DFT results

Task: estimate the DFT (PBE) result for a sheet of SnSe2.
Answer: electron affinity χ 5.28 eV

Task: estimate the SevenNet-0+D3(BJ) (machine-learned potential) result for beta-cristobalite silica [No. 122] (under biaxial strain of +1% in the (001) plane).
Answer: energy relative to the unstrained structure 0.309 meV per atom and mean biaxial stress (tension positive) 0.344 GPa

Q: What does rigid-ion Morse (force field) give for zirconium titanate [No. 119] (under biaxial strain of -1.6% in the (001) plane)?
A: The energy relative to the unstrained structure is 8.490 meV per atom and the mean biaxial stress (tension positive) is -6.681 GPa.

Task: estimate the r2SCAN meta-GGA result for MoWS$_2$Se$_2$ [No. 187] (under biaxial strain of -4.5% in the (0001) plane).
Answer: calculated band gap E$_g$ 0.93 eV
When MoWS2Se2 (alloy, P63/mmc) is measured, the optical gap is 1.74 eV (nanostructure, UV-Vis absorbance).

Task: estimate the DFT (PBEsol) result for SiGe [No. 164] (remark: without LO-TO splitting).
Answer: ω$_{max}$(Γ) 479 cm⁻¹
In experiments on Si0.5Ge0.5 (diamond-type random alloy, Fd-3m), the highest zone-centre phonon is 490 cm⁻¹ (film, 300 K, Raman scattering).

Q: What does DFT (PBE) give for AlGa$_7$As$_8$ [No. 8] (under biaxial strain of -2% in the (100) plane)?
A: The electron effective mass is 0.03 mₑ.

Task: estimate the DFT (PBE) result for a 2D form of niobium disulfide (keeping the MoS$_2$ lattice).
Answer: ⟨d$_{NN}$⟩ 2.459 Å, thickness between the outermost atoms 3.199 Å and mean bond length between the Nb site and its 8 nearest neighbours 2.643 Å

Q: What does SCAN give for W$_4$S$_5$Se$_3$ [No. 6] (Pm atomic arrangement with 25% mixed pairs) (remark: doubtful: it includes the strain energy of another functional's geometry)?
A: The ΔH$_f$ is -0.71 eV/atom.

Task: estimate the DFT (PBEsol) result for Ti$_2$WNbO$_8$ [No. 8] (+1% biaxial (001) strain at constant perpendicular cell length).
Answer: average DOS within approximately ±0.4 eV of the Fermi level 0.246 states/eV per atom, energy relative to the unstrained structure 3.549 meV per atom and mean biaxial stress (tension positive) 4.510 GPa

Q: What does DFT (PBEsol) give for potassium trisulfide [No. 36] (under biaxial strain of +1.5% in the (001) plane)?
A: The calculated E$_g$^dir is 1.317 eV.

Q: What does PET-OMat-S (machine-learned potential) give for ditantalum silicide [No. 140] (under biaxial strain of +1.5% in the (100) plane)?
A: The energy relative to the unstrained structure is 7.162 meV per atom and the mean biaxial stress (tension positive) is 4.756 GPa.

Task: estimate the HSE06@PBE result for SnGeSiN4 [P21/m] (-3% biaxial strain in the (001) plane).
Answer: calculated band gap E$_g$ 3.33 eV

Task: estimate the MS2 result for Al$_2$Ir [No. 225].
Answer: volume 16.6 A^3/atom

Q: What does DFT-LDA give for MoGeO$_4$ [No. 65]?
A: The magnetization M is 0.00 Bohr magnetons per atom.

Task: estimate the SevenNet-0+D3(BJ) (machine-learned potential) result for NbTaN$_2$ [No. 7].
Answer: ΔH$_f$ -1.11 eV/atom

Q: What does DFT-LDA give for a 2D form of tungsten disulfide?
A: The electron affinity χ is 3.95 eV.

Task: estimate the PET-OMAD-S (machine-learned potential) result for Li4SrSe2Br2 [P4/mmm] (-1.5% uniaxial strain along [110]).
Answer: energy relative to the unstrained structure 0.714 meV per atom and axial stress under uniaxial loading (tensile positive) -0.613 GPa

Task: estimate the DFT (PBE) result for PbSi2N4 [I-42d] (remark: without LO-TO splitting).
Answer: ω$_{max}$(Γ) 889 cm⁻¹

Q: What does DFT (PBEsol) give for PbMg$_4$Si [No. 160]?
A: The ΔH$_f$ is 0.03 eV/atom.

Q: What does DFT (PBEsol) give for ScYN$_2$ [No. 12] ([100] axis strained uniaxially by +0.8%)?
A: The lowest zone-centre optic mode frequency (negative when imaginary) is 111.0 cm⁻¹.

Q: What does DFT (PBE) give for WSiC2 [Cm] (-2.4% biaxial strain in the (001) plane)?
A: The calculated band gap E$_g$ is 0.00 eV.

Q: What does LDA+U give for a 2D form of NiClI (+1.2% in-plane biaxial strain) (remark: doubtful)?
A: The magnetization M is 0.67 Bohr magnetons per atom.

Q: What does DFT (PBEsol) give for L12 Zn$_3$Ti?
A: The unit-cell parameter a is 3.859 Å, the ρ is 7.048 g/cm³ and the ⟨d$_{NN}$⟩ is 2.729 Å.
Measurements on it find a = 3.94 Å (cubic).

Q: What does SevenNet-0 (machine-learned potential) give for SrSe2 [I4/mcm]?
A: The B$_0$ is 38 GPa.